Relaxed structures from a DFT study of Co on In's site in ZnInGaO4 (R3m)

They can include metastable forms and reference structures, such as a clean host or a free molecule. Learned potentials proposed many of the starting structures, and made any amorphous part.

A periodic cell (CoGa9In8O36Zn9, charge +1, net moment 1 μB), relaxed in HSE06:
63
Lattice="-4.966 -8.6013 0 4.966 -8.6013 0 -1.6553 -4.7785 8.5883" pbc="T T T"
Zn -0.006 -5.737 0
O 0.024 -15.266 0.521
O -3.29 -9.574 0.54
O 3.296 -9.599 0.516
O -1.644 -12.429 0.555
O 1.674 -12.44 0.616
O 0.006 -9.572 0.556
O -1.677 -6.687 0.57
O 1.663 -6.702 0.569
O -0.02 -3.815 0.571
O 0 -17.209 2.376
Ga 0.009 -15.329 2.507
Ga -1.644 -12.428 2.529
O 0.005 -11.477 2.519
Ga 0.005 -9.574 2.529
Ga 3.342 -9.554 2.5
Ga -3.334 -9.549 2.503
Ga -1.665 -6.7 2.544
Ga 1.669 -6.703 2.539
O 0.004 -5.742 2.539
Ga -0.001 -3.817 2.547
O -1.623 -14.356 2.56
O 1.633 -14.359 2.596
Ga 1.658 -12.43 2.562
O -3.305 -11.451 2.566
O 3.315 -11.442 2.6
O -1.672 -8.623 2.569
O 1.688 -8.629 2.565
O -1.444 -18.041 4.542
O -0.003 -15.538 4.534
O -3.297 -15.306 4.509
O -4.958 -12.42 4.517
O -1.652 -12.432 4.483
O 1.658 -12.432 4.5
O 0.004 -9.564 4.483
O -3.512 -9.449 4.537
O -1.659 -6.706 4.516
Co -0.001 -17.206 5.539
In -1.635 -14.371 5.524
In 1.641 -14.372 5.53
In -0.001 -11.471 5.544
In -3.314 -11.443 5.526
In 3.328 -11.442 5.53
In -1.683 -8.615 5.523
In 1.691 -8.609 5.525
In 0.004 -5.742 5.576
O -1.445 -16.371 6.533
O -4.956 -10.274 6.523
O -3.516 -7.777 6.52
O -3.291 -13.374 6.593
O -0.002 -13.41 6.566
O -1.674 -10.503 6.587
O 1.676 -10.5 6.569
O 0.001 -7.671 6.595
O -1.666 -4.774 6.593
Zn 0.005 -19.076 8.539
Zn 1.621 -16.28 8.536
Zn -1.613 -16.277 8.576
Zn -3.305 -13.382 8.568
Zn 0.001 -13.393 8.553
Zn 1.663 -10.516 8.558
Zn 0 -7.657 8.57
Zn -1.653 -4.784 8.573

A periodic cell (CoGa9In8O36Zn9, charge +3, net moment 1 μB), relaxed in DD-RSH-CAM with forces of up to 0.14 eV/Å left:
63
Lattice="-4.966 -8.6013 0 4.966 -8.6013 0 -1.6553 -4.7785 8.5883" pbc="T T T"
Zn -1.706 -8.566 0.022
O -0.004 -15.257 0.34
Zn 0.02 -11.467 0.329
Zn 3.32 -11.473 0.256
O -0.014 -9.532 0.54
O 1.654 -12.477 0.612
O -1.662 -12.431 0.558
O -3.35 -9.565 0.555
O 3.288 -9.516 0.604
O 1.67 -6.676 0.564
O -1.707 -6.645 0.605
O 0.034 -3.842 0.609
Ga -0.025 -15.287 2.173
O -0.012 -17.111 2.541
Ga -1.675 -12.424 2.523
O -0.006 -11.466 2.46
O 3.301 -11.477 2.506
Ga -3.344 -9.541 2.49
Ga -0.035 -9.531 2.498
Ga 3.296 -9.524 2.534
O -1.698 -8.6 2.52
Ga 1.667 -6.683 2.514
O -1.589 -14.368 2.596
Ga 1.64 -12.462 2.581
O -3.308 -11.445 2.564
O 1.625 -8.581 2.591
Ga -1.697 -6.693 2.553
O 0.001 -5.771 2.581
Ga 0.016 -3.842 2.557
O 1.524 -14.401 2.675
O -0.064 -9.602 4.417
O -1.654 -18.168 4.468
O -3.23 -15.281 4.545
O -4.974 -12.432 4.491
O -1.652 -12.387 4.456
O 1.627 -12.419 4.486
O -3.389 -9.516 4.509
O -1.72 -6.707 4.513
O -0.094 -15.734 5.108
Co 0.021 -17.553 5.349
In 1.587 -8.644 5.315
In -3.313 -11.467 5.501
In 3.296 -11.476 5.506
In -0.016 -11.449 5.548
In -1.626 -8.633 5.489
In -0.016 -5.742 5.532
In 1.683 -14.267 5.557
In -1.753 -14.165 5.553
O -0.909 -16.126 6.24
O -0.019 -13.389 6.532
O -4.945 -10.424 6.472
O 1.654 -10.443 6.5
O 0.037 -7.669 6.533
O -3.357 -13.34 6.618
O -1.68 -10.501 6.574
O -1.656 -4.761 6.568
O -3.047 -7.508 6.817
Zn -4.931 -10.474 8.456
Zn 1.595 -10.469 8.457
Zn -0.009 -7.651 8.54
Zn -1.674 -4.817 8.522
Zn -0.008 -13.36 8.56
Zn -1.672 -10.51 8.586

A periodic cell (CoGa9In8O36Zn9, charge +3, net moment 3 μB), relaxed in DD-RSH-CAM with forces of up to 0.23 eV/Å left:
63
Lattice="-4.966 -8.6013 0 4.966 -8.6013 0 -1.6553 -4.7785 8.5883" pbc="T T T"
Zn -1.697 -8.561 0.027
Zn 3.313 -11.485 0.25
O -0.01 -15.273 0.349
Zn 0.027 -11.464 0.315
O -0.002 -9.529 0.538
O 1.653 -12.483 0.617
O -1.655 -12.433 0.556
O -3.345 -9.561 0.562
O 3.29 -9.521 0.587
O 1.671 -6.67 0.572
O -1.701 -6.638 0.602
O 0.037 -3.84 0.611
Ga -0.029 -15.298 2.185
Ga -1.67 -12.427 2.527
O -0.004 -11.465 2.459
O 3.298 -11.474 2.496
Ga -3.327 -9.542 2.493
Ga -0.024 -9.53 2.497
Ga 3.295 -9.535 2.504
O -1.679 -8.594 2.501
Ga 1.67 -6.678 2.521
O -0.019 -17.124 2.556
O -1.586 -14.369 2.6
Ga 1.636 -12.467 2.579
O -3.303 -11.45 2.558
O 1.64 -8.582 2.595
Ga -1.692 -6.69 2.552
O 0.002 -5.762 2.589
Ga 0.018 -3.836 2.556
O 1.525 -14.407 2.664
O -0.052 -9.597 4.418
O -1.642 -18.174 4.459
O -3.241 -15.277 4.54
O -4.977 -12.409 4.499
O -1.654 -12.391 4.462
O 1.627 -12.431 4.485
O -3.364 -9.493 4.48
O -1.718 -6.704 4.509
O -0.063 -15.715 5.124
Co -0.044 -17.612 5.285
In 1.588 -8.632 5.33
In -3.311 -11.459 5.505
In 3.273 -11.509 5.532
In -0.014 -11.443 5.542
In -1.626 -8.633 5.481
In -0.015 -5.743 5.527
In 1.661 -14.292 5.564
In -1.75 -14.172 5.573
O -0.958 -16.071 6.25
O -0.017 -13.358 6.543
O -4.987 -10.408 6.49
O 1.662 -10.439 6.498
O 0.039 -7.668 6.537
O -3.366 -13.327 6.618
O -1.689 -10.504 6.571
O -1.663 -4.782 6.565
O -3.024 -7.518 6.825
Zn -4.938 -10.483 8.473
Zn 1.6 -10.469 8.461
Zn -0.004 -7.651 8.547
Zn -1.669 -4.825 8.518
Zn -0.004 -13.351 8.551
Zn -1.671 -10.506 8.586

A periodic cell (CoGa9In8O36Zn9, charge +1, net moment 1 μB), relaxed in DD-RSH-CAM with forces of up to 0.14 eV/Å left:
63
Lattice="-4.966 -8.6013 0 4.966 -8.6013 0 -1.6553 -4.7785 8.5883" pbc="T T T"
Zn -0.003 -5.737 0.005
Zn 0.01 -11.48 0.232
O 0.025 -15.275 0.539
O -3.28 -9.58 0.55
O 3.304 -9.596 0.54
O -1.669 -12.466 0.585
O 1.685 -12.447 0.628
O 0.026 -9.533 0.585
O -1.684 -6.666 0.568
O 1.674 -6.707 0.579
O -0.039 -3.818 0.568
O 0.024 -17.221 2.429
Ga 0.009 -15.338 2.511
Ga -1.662 -12.447 2.532
O -3.312 -11.497 2.498
O 0.003 -11.475 2.467
Ga -3.282 -9.578 2.509
Ga 0.013 -9.547 2.532
Ga 3.352 -9.549 2.513
O -1.635 -8.593 2.498
Ga -1.661 -6.695 2.535
Ga 1.668 -6.702 2.533
O 0.004 -5.741 2.519
Ga -0.003 -3.823 2.535
O -1.618 -14.371 2.587
O 1.626 -14.367 2.619
Ga 1.668 -12.437 2.575
O 3.318 -11.435 2.618
O 1.701 -8.623 2.588
O -3.293 -9.572 4.431
O -3.307 -15.298 4.497
O -4.957 -12.422 4.504
O -1.634 -12.408 4.46
O 1.652 -12.428 4.493
O -0.007 -9.591 4.46
O -1.657 -6.706 4.504
O -1.486 -18.008 4.578
O -0.051 -15.521 4.578
Co 0.096 -17.263 5.433
In 1.641 -14.379 5.514
In -1.656 -14.298 5.453
In -3.301 -11.441 5.512
In 3.337 -11.442 5.515
In -1.678 -8.63 5.513
In 1.619 -8.626 5.453
In 0.011 -11.479 5.56
In -0.004 -5.736 5.57
O -0.005 -13.418 6.548
O 1.683 -10.495 6.548
O -4.935 -10.317 6.501
O -3.469 -7.778 6.502
O -3.292 -13.363 6.577
O -1.644 -10.523 6.591
O -0.009 -7.675 6.576
O -1.669 -4.775 6.583
O -1.834 -16.148 6.757
Zn 0.006 -19.081 8.521
Zn 1.625 -16.277 8.523
Zn 0.017 -13.393 8.546
Zn 1.67 -10.529 8.546
Zn -6.607 -13.394 8.582
Zn -3.3 -13.366 8.578
Zn -0.011 -7.67 8.577

A periodic cell (CoGa9In8O36Zn9, charge +1, net moment 3 μB), relaxed in DD-RSH-CAM:
63
Lattice="-4.966 -8.6013 0 4.966 -8.6013 0 -1.6553 -4.7785 8.5883" pbc="T T T"
Zn -0.004 -5.737 0.008
Zn 0.013 -11.481 0.227
O 0.016 -15.273 0.549
O -3.291 -9.574 0.538
O 3.298 -9.588 0.549
O -1.672 -12.458 0.59
O 1.685 -12.447 0.617
O 0.016 -9.533 0.59
O -1.677 -6.679 0.57
O 1.672 -6.705 0.575
O -0.025 -3.818 0.569
O 0.016 -17.216 2.436
Ga 0.006 -15.325 2.518
Ga -1.663 -12.438 2.534
O -3.311 -11.474 2.513
O 0.007 -11.477 2.473
Ga -3.301 -9.567 2.486
Ga 0.004 -9.551 2.534
Ga 3.339 -9.552 2.518
O -1.654 -8.605 2.514
Ga -1.661 -6.698 2.535
Ga 1.665 -6.701 2.529
O 0.005 -5.742 2.518
Ga 0 -3.821 2.535
O -1.629 -14.359 2.584
O 1.634 -14.363 2.6
Ga 1.674 -12.44 2.568
O 3.32 -11.442 2.6
O 1.685 -8.62 2.585
O -3.303 -15.301 4.495
O -4.948 -12.426 4.498
O -1.642 -12.397 4.465
O 1.655 -12.429 4.494
O -0.021 -9.59 4.465
O -3.347 -9.542 4.452
O -1.65 -6.713 4.499
O -1.505 -18.03 4.557
O -0.041 -15.489 4.555
Co 0.165 -17.303 5.379
In -1.644 -14.302 5.441
In 1.629 -8.634 5.442
In 1.649 -14.376 5.521
In -3.304 -11.472 5.546
In 3.339 -11.45 5.523
In -1.654 -8.612 5.546
In 0.013 -11.48 5.56
In -0.005 -5.736 5.563
O -4.934 -10.369 6.513
O -3.428 -7.753 6.512
O -3.286 -13.386 6.577
O -0.005 -13.415 6.552
O -1.654 -10.517 6.588
O 1.68 -10.496 6.552
O 0.014 -7.67 6.577
O -1.667 -4.777 6.586
O -1.848 -16.139 6.765
Zn 0.009 -13.392 8.55
Zn -4.96 -10.493 8.523
Zn -3.33 -7.669 8.524
Zn -3.301 -13.373 8.574
Zn 1.666 -10.522 8.55
Zn -0.006 -7.665 8.574
Zn -1.654 -4.784 8.581
